Compound	Space group	observed	Theory	Result
NaCl-type NpP	-	ordered moment 2.2 μB (for Np)	r2SCAN	density of states within about 0.2 eV of the Fermi level 1.214 states/eV per atom; mean Fermi velocity 1.501 10⁵ m/s; spin polarisation near the Fermi level 80.90 %; largest spin moment on one atom 3.407 μB
sodium iron phosphide (NaFeP)	P4/nmm	-	r2SCAN	density of states within about 0.2 eV of the Fermi level 0.363 states/eV per atom